Calculated properties

tetragonal TlS in I4/mcm, (101) surface, 10.2 Å film; DFT (r2SCAN); mean distance to the nearest neighbour 2.619 Å; distance between the film's outermost nuclei 9.810 Å; shortest distance between two atoms 2.450 Å
InAgZr2 in I4/mmm, #139, Pb-for-In substitution, 1-in-8 replacement; DFT (r2SCAN); density of states within about 0.4 eV of the Fermi level 0.904 states/eV per atom
AlB2P2As (1 0 0) surface in I-4m2, #119, d_slab = 3.4 Å; DFT-PBEsol; ionization potential 4.9 eV
Zn4Pt5Zr (1 1 0) surface in P4/mmm, #123, d_slab = 8.2 Å; DFT-PBEsol; work function 4.5 eV
MnHf6As2 in P-62m, #189; hybrid DFT (HSE06); density of states within about 0.4 eV of the Fermi level 0.413 states/eV per atom; spin polarisation near the Fermi level -6.24 %; largest spin moment on one atom 2.940 μB
Au15Pt in P-6m2, #187; WC; density of states within about 0.4 eV of the Fermi level 0.327 states/eV per atom
wolframite-type TaScO4 in P2/c, #13, Cd-for-Sc substitution, 1-in-4 replacement; r2SCAN+D3(BJ)-ATM; net spin moment of the cell 1 μB; largest spin moment on one atom 0.198 μB
AgPtLa2Mg4 (1 1 0) surface in Amm2, #38, d_slab = 3.9 Å; hybrid DFT (HSE06); density of states within about 0.2 eV of the Fermi level 0.704 states/eV per atom
W3Fe4Ga in Pmmm; DFT-PBEsol (remark: doubtful); net magnetic moment 0.5 μB per atom
In2SrO4 in P2_1/m, #11; DFT (r2SCAN); theoretical band gap 2.7 eV [lab value: In2SrO4 (orthorhombic, Pnma): band gap = 3.67 eV (powder, diffuse reflectance)]
Co2La (11-20) surface in P6/mmm, #191, d_slab = 3.9 Å; hybrid DFT (HSE06) (remark: doubtful); work function 3.2 eV
Al2Te5 in C2/m, #12, 2D slab, 2-layer; HISS+SOC; theoretical smallest direct gap 1.922 eV
ZnN2O6 in Pa-3, #205, neutral Zn monovacancy, 36 atoms/cell; DFT (r2SCAN); mean outward shift of the defect site's first shell of neighbours 0.099 Å; largest shift of a host atom 0.122 Å
SrIr2Si2 in I4/mmm; DFT (r2SCAN); volume 18 Å³ per atom
Sn6Cu4AuCo (1 0 0) surface in C2/m, #12, d_slab = 18.7 Å; DFT-PBEsol; work function 4.6 eV
Ge6SiC (11-20) surface in R3m, #160, d_slab = 9.5 Å; DFT (r2SCAN); mean distance to the nearest neighbour 2.232 Å; distance between the film's outermost nuclei 8.881 Å; shortest distance between two atoms 1.781 Å
CuPd6Pt in P4/mmm, #123, neutral Cu monovacancy, 32 atoms/cell; r2SCAN+SOC; density of states within about 0.4 eV of the Fermi level 1.388 states/eV per atom
Cd4Hg3Se3Te4 in Cm, neutral Te vacancy (site 3 of 4), 42-atom cell; hybrid DFT (HSE06); theoretical widest gap near the Fermi level 0.654 eV; theoretical gap between filled and empty levels 0.654 eV
In6GaAs7 in I-4m2, neutral As vacancy (site 2 of 4), 28-atom cell, from the pure elements; optB88-vdW (remark: doubtful: it includes the strain energy of another functional's geometry); formation energy 2.0 eV
V5Se4 in I4/m, #87; PBEsol+DMFT; largest lasting moment of a d shell in the paramagnet 0.384 μB; largest instantaneous moment of a d shell 1.939 μB; mass enhancement of the quasiparticles 1.423
Pt3O4 in Pm-3n; DFT (r2SCAN); lattice constant a 5.606 Å; density 12.24 g/cm³; mean distance to the nearest neighbour 1.982 Å; mean distance from O to its 3 nearest neighbours 1.982 Å [lab value: a = 5.585 Å; Pt3O4 (cubic): density = 12.3 g/cm³]
La8Sb5Te in I-4, Mo substituting for Sb (site 2 of 2), 1 in 10; SevenNet-l3i5 (machine-learned potential); substitution energy 4.3 eV
InZnLaMg in F-43m, #216; AM05; theoretical gap between filled and empty levels 0.000 eV
Zn4Y3Sr in P4/mmm, #123; DFT (r2SCAN); lattice constant a 5.147 Å; lattice constant c 7.236 Å
AgMg3Ba4 (1 1 0) surface in P4/mmm, #123, d_slab = 8.9 Å; DFT-PBEsol; surface energy 0.5 J/m²
In2AsSb (1 1 0) surface in Pmc2_1, #26, d_slab = 11.6 Å; DFT-PBEsol; ionization potential 4.7 eV
MgC2 in P4_2/mnm, #136, Ru-for-Mg substitution, x_Ru = 12.5%; hybrid DFT (HSE06); theoretical widest gap near the Fermi level 2.989 eV; theoretical gap between filled and empty levels 2.989 eV
ZrTaNb4N6 in P3m1, neutral Nb vacancy (site 2 of 4), 48-atom cell, from the pure elements; DFT-PBEsol; formation energy 2.3 eV
NiAs-type ZrTe; DFT (LDA); density of states within about 0.4 eV of the Fermi level 0.493 states/eV per atom
ZnRu2W in Fm-3m, #225; vdW-DF3-opt1; density of states within about 0.2 eV of the Fermi level 0.166 states/eV per atom; mean Fermi velocity 4.819 10⁵ m/s
SnCd2MgO4 in Amm2, #38, neutral Mg antisite on the Cd site, 32 atoms/cell; MS1 (remark: doubtful: a label or description may not fit the structure that was computed); theoretical widest gap near the Fermi level 0.805 eV
Sn2Ir in Fm-3m, #225; DFT (LDA); density of states within about 0.4 eV of the Fermi level 0.458 states/eV per atom